Formula  Symmetry  Case  Theory  Remark  Result  measured
YLuAl2O6  P-3m1, No. 164  (0001) in-plane biaxial strain of -0.8%  MACE-MPA-0+D3(BJ) (machine-learned potential)  -  E_strain 0.998 meV atom⁻¹; average in-plane stress (tensile positive) -1.758 GPa  -
TaSi3C2Ge2  P3m1, No. 156  under 6 GPa pressure  LDA  -  density of states within about 0.2 eV of the Fermi energy 0.439 states/eV per atom  -
VSeTe  -  nanosheet  HSEsol  doubtful  EA 4.7 eV  -
4H-silicon carbide  P6_3mc, No. 186  (0001) in-plane biaxial strain of +1.5%  GGA-PBE  -  reciprocal of the direction-averaged inverse hole effective mass 0.509 m0; E_strain 8.191 meV atom⁻¹; average in-plane stress (tensile positive) 8.172 GPa  unstrained SiC (4H, P63mc): hole mass 1 m_e (300 K)
KGdCr2O6  P4/mmm, No. 123  (001) in-plane biaxial strain of -3%  GGA-PBE  -  total magnetic moment per atom 1.1 Bohr magnetons per atom  -
InCu3O2  Pmma, No. 51  under 4 GPa pressure  MACE-MPA-0 (machine-learned potential)  -  volume 14 Å³ per atom  -
Fe2PCl  -  nanosheet, +1% uniaxial strain along the shortest lattice vector  GGA-PBEsol  doubtful: the cells may differ in a second way, such as a distortion that only some of them made, so their differences needn't come from the stated change  average nearest-neighbor distance 2.296 Å; z_max − z_min of the atomic positions 3.196 Å; shortest Fe nearest-neighbour distance 2.267 Å; maximum distance from Fe to its first-shell neighbors 2.392 Å; resulting in-plane strain in the transverse direction -2.933 %  -
face-centered cubic gold  -  -  RPBE  -  incompressibility 122 GPa  bulk modulus 173.2 GPa (fcc, 293 K)
TaNbN2  Imm2, No. 44  -  MACE-MPA-0+D3(BJ) (machine-learned potential)  without LO-TO splitting  highest phonon wavenumber at q = 0 (without LO–TO splitting) 541 cm-1  -
Na3PAs2Cl2  Fmm2, No. 42  -  PET-OMAD-S (machine-learned potential)  -  volume 24 Å³ per atom  -
1T-hafnium disulfide  P-3m1, No. 164  -  PBE+D3(BJ)  -  calculated E_g (direct) 1.790 eV  -
GeSi3C3Sn  P3m1  -  GGA-PBEsol  -  length of lattice vector a 3.350 Å; unit cell dimension c 11.46 Å; density 4.646 g/cm^3; average nearest-neighbor distance 1.962 Å; shortest Ge nearest-neighbour distance 2.288 Å; maximum distance from Ge to its first-shell neighbors 2.288 Å  -
ZrGeSi2O8  C2/m  at 6 GPa  MS2  -  volume 9 Å³ per atom  -
CrMoN2  Pmm2, No. 25  -  GGA-PBE  -  volume 9 Å³ per atom  -
In4Ga3N6As  R3m, No. 160  -  GGA-PBEsol  doubtful  density of states within about 0.4 eV of the Fermi energy 0.142 states/eV per atom  -
Ga5PAs4  Cm, No. 8  -  PBEsol+D3(BJ)  -  CBM effective mass 0.05 m0  -
Ta5P6  P63/mcm  -  GGA-PBE  -  density 9.740 g/cm^3; average nearest-neighbor distance 2.508 Å; length of lattice vector a 6.043 Å; unit cell dimension c 11.76 Å; mean P-site bond distance (CN = 5) 2.525 Å  -
Cu6PtNi  P4/mmm, No. 123  -  PBE+rVV10L  -  volume 12 Å³ per atom  -
Hf2CN  R-3m, No. 166  under uniaxial strain of +1.5% in the [0001] direction, other dimensions fixed  GGA-PBEsol  -  calculated E_gap 0.0 eV  -
YNbSe2Te2  P-6m2, No. 187  under 4 GPa pressure  LDA  -  density of states within about 0.2 eV of the Fermi energy 0.933 states/eV per atom  -
TaVO5  P2/m, No. 10  under 5 GPa pressure  MACE-MPA-0 (machine-learned potential)  -  volume 13 Å³ per atom  TaVO5 (Pnma) at ambient pressure: volume 16.19 Å³/atom (diffraction)
Cd6SeSTe4  P3, No. 143  -  TPSS  -  calculated E_g (direct) 0.608 eV  -
BeSc2P2S  P-6m2, No. 187  -  GGA-PBE  -  reciprocal of the direction-averaged inverse hole effective mass 0.397 m0  -
B1 lithium chloride  -  -  GGA-PBE  -  volume 17 Å³ per atom  volume 17.00 Å³/atom (diffraction)
Cr3AgN  P-4m2, No. 115  -  GGA-PBE  -  volume 13 Å³ per atom  -
MoCrSi2  P2_1, No. 4  biaxially strained by -2.4% in the (001) plane, cell otherwise fixed  MACE-MPA-0 (machine-learned potential)  -  E_strain 23.06 meV atom⁻¹; average in-plane stress (tensile positive) -11.60 GPa  -
NbRuCoAl  P4mm, No. 99  -  r²SCAN  without LO-TO splitting  highest phonon wavenumber at q = 0 (without LO–TO splitting) 386 cm-1  -
Al2SeS  Pmn2_1, No. 31  -  r²SCAN  doubtful  CBM effective mass 1.21 m0  -
alpha-germanium  -  -  GGA-PBEsol  -  volume 23 Å³ per atom  volume 22.64 Å³/atom (298 K, diffraction)
Ta3VS10  P4mm, No. 99  under 2 GPa pressure  GGA-PBE  -  length of lattice vector a 6.393 Å; unit cell dimension c 10.96 Å; density 3.389 g/cm^3; average nearest-neighbor distance 2.264 Å; shortest Ta nearest-neighbour distance 2.216 Å; maximum distance from Ta to its first-shell neighbors 2.345 Å  -
VAsBr  P3m1, No. 156  -  r2SCAN+rVV10  -  density of states within about 0.2 eV of the Fermi energy 0.475 states/eV per atom; average Fermi velocity 1.557 10⁵ m/s; spin polarisation in the vicinity of the Fermi level 65.86 %; maximum local spin moment 1.110 μ_B  -
SnZrGe2Si2N8  Pm, No. 6  (010) in-plane biaxial strain of -1.5%  PET-OMAD-S (machine-learned potential)  -  E_strain 5.005 meV atom⁻¹; average in-plane stress (tensile positive) -4.169 GPa  -